SnS in P-1; r2SCAN+rVV10; volume 24.8 Å3/atom [expt.: SnS (Pnma): volume 24.31 Å³/atom (diffraction)]